| compound | space group | case | theory | remark | result | experiment |
|---|---|---|---|---|---|---|
| orthorhombic Pb3CdSe4 | Amm2 | at 4 GPa | LDA | doubtful: the gap is so narrow that the bands may be crossed or inverted | theoretical min. direct gap 0.545 eV | - |
| tetragonal MgLa2CoC | P4/mmm | - | MACE-MPA-0 (machine-learned potential) | without LO-TO splitting | maximum zone-center phonon frequency (no LO-TO splitting) 672 cm^-1 | - |
| rhombohedral ordered In0.2Al0.8P0.8Sb0.2 | R3m | +3% biaxial strain in the (0001) plane, other dimensions held | PET-OMAD-S (machine-learned potential) | - | strain energy 20.47 meV/atom; mean biaxial stress (tension positive) 4.441 GPa | - |
| cubic Cu3N | - | - | LDA | - | cell volume per atom 13.2 Å³ per atom | volume = 13.87 Å³/atom (diffraction) |
| trigonal SiSe2 | P-3m1 | -3% uniaxial strain along [11-20], other dimensions held | rev-vdW-DF2 | doubtful: the gap is so narrow that the bands may be crossed or inverted | theoretical bandgap 0.03 eV | unstrained SiSe2 (phase not stated): band gap = 2.4 eV |
| tetragonal ordered Mg0.5Zn0.5Ge0.5Si0.5As2 | I-4 | +2.4% uniaxial strain along [110], other dimensions held | HSE06 | - | mean nearest-neighbour (NN) spacing 2.431 Å; minimum first-shell coordination distance d_min of Si 2.376 Å; maximum first-shell bond length around silicon 2.388 Å | - |
| orthorhombic CdMn2O4 | Imma | - | HSE06 | - | calculated density 5.721 g/cm3; mean nearest-neighbour (NN) spacing 1.962 Å; unit cell dimension a 5.943 Å; lattice constant b 6.133 Å; c-axis lattice parameter 9.120 Å; average distance from the Mn site to its first coordination shell 1.997 Å | CdMn2O4 (I41/amd): density = 5520 kg/m³ |
| monoclinic Rh2Pt5 | C2/m | -1% uniaxial strain along [100] | LDA (VWN) | - | density of states within about 0.2 eV of the Fermi energy 1.850 states/eV per atom | - |